C (space group R-3m, #166) by r2SCAN+D4 → elongation of the equilibrium morphology 1, flatness of the equilibrium crystal shape 28.00, dominant facet family's share of the equilibrium crystal shape (ECS) area 94 %, average surface energy γ_avg of the Wulff particle 0.41 J m-2, equilibrium morphology sphericity 0.24; vs experiment: C (graphite, P63/mmc): mean surface energy 0.11 J/m² (powder)
Mg3BN3 (space group P63/mmc, #194) by DFT-r2SCAN → volume 12.4 Å3/atom; vs experiment: volume 12.46 Å³/atom (diffraction)
Cs16KCu15Se16 (space group C2/m) by HSEsol → formation energy from the elements -0.82 eV atom⁻¹
C6H7NBrCl (space group Pca21, #29) by r2SCAN+rVV10 → formation energy from the elements -0.17 eV atom⁻¹